First-principles data

[DFT (r2SCAN)] UCoC (space group P4₂/mmc): E_f = -0.08 eV atom⁻¹
[DFT (r2SCAN)] Ta3Au2C2 (space group P63/mmc): E_f = -0.44 eV atom⁻¹
[r2SCAN+U] KCa₆V₄O₁₇ (space group R-3m): E_f = -2.92 eV atom⁻¹
[DFT (r2SCAN)] Zn₂ScTi₂TaO₁₀ (space group P2₁/c): E_f = -2.93 eV atom⁻¹
[DFT (r2SCAN)] YBiO₄ (space group P2/c): E_f = -2.21 eV atom⁻¹
[r2SCAN+D4] copper(II) telluride (space group P-3m1): E_f = -0.05 eV atom⁻¹; vs experiment: CuTe (Pmmn): formation enthalpy -23.6 kJ/mol (powder, 298 K, emf)
[r2SCANh] BaLu₂Hf₄S₁₂ (space group C2/m): E_f = -2.07 eV atom⁻¹
[r2SCAN+rVV10] Tc₃As₇ (space group Im-3m): E_f = -0.27 eV atom⁻¹
[DFT (r2SCAN)] TbNi₂Si₂ (space group I4/mmm): E_f = -0.88 eV atom⁻¹
[DFT (r2SCAN)] MgAl6GeP8 (space group Pmn21): E_f = -0.65 eV atom⁻¹
[DFT (r2SCAN)] Mo6Hg (space group P4/nmm): E_f = 0.13 eV atom⁻¹
[r2SCAN+rVV10] SnClF2 (space group Cm): E_f = -2.17 eV atom⁻¹
[DFT (r2SCAN)] Ta5Nb2Te (space group P21/c): E_f = -0.07 eV atom⁻¹
[DFT (r2SCAN)] Cu₅Au₃Te (space group Cmcm): E_f = -0.03 eV atom⁻¹
[r2SCAN+rVV10] AuGaS₂ (space group Ibam): E_f = -0.54 eV atom⁻¹
[r2SCAN+rVV10] Tl₃AsS₃ (space group R3m): E_f = -0.39 eV atom⁻¹
[r2SCANh] W4PoTe11O48 (space group P-1): E_f = -1.21 eV atom⁻¹
[r2SCAN+rVV10] silver antimony selenide (space group P4/mmm): E_f = -0.16 eV atom⁻¹; vs experiment: AgSbSe2 (Fm-3m): formation enthalpy -91 kJ/mol (298 K, EMF)
[DFT (r2SCAN)] Y3Hf4N8 (space group C2/m): E_f = -1.94 eV atom⁻¹
[hybrid DFT (HSE06)] Ca₄Ga₆O₁₂(O₂) (space group Cmc2₁): E_f = -2.27 eV atom⁻¹
[DFT (r2SCAN)] CsMg₂(BF₄)₅ (space group P-1): E_f = -3.27 eV atom⁻¹
[DFT (r2SCAN)] Ca₂Bi₂O₇ (space group Pnma): E_f = -1.86 eV atom⁻¹
[r2SCANh] Rb₃₂AcTi₇O₃₁F (space group P1): E_f = -2.20 eV atom⁻¹
[r2SCAN+rVV10] SrZn₄Te₅ (space group P2₁3): E_f = -0.76 eV atom⁻¹
[r2SCAN+U] Mg₂₄CrV₅O₃₀ (space group P-1): E_f = -2.83 eV atom⁻¹
[DFT (r2SCAN)] W₃FeRu₂C (space group Fd-3m): E_f = 0.06 eV atom⁻¹
[r2SCAN+rVV10] zinc diiodide (space group I4₁/acd): E_f = -0.67 eV atom⁻¹; vs experiment: formation enthalpy -50.5 kcal/mol (298 K)
[DFT (r2SCAN)] lithium bismuthate (space group R3c): E_f = -1.33 eV atom⁻¹
[DFT (r2SCAN)] Sr₆Ce₂O₉ (space group Cmcm): E_f = -3.15 eV atom⁻¹
[DFT (r2SCAN)] NiCu₂In₅Sn (space group P3m1): E_f = -0.11 eV atom⁻¹
[DFT (r2SCAN)] HgZn₃Ga₂Al₂As₄S₄ (space group P1): E_f = -0.66 eV atom⁻¹
[r2SCAN+U] SrCa₂N₂ (space group Pbcn): E_f = -0.80 eV atom⁻¹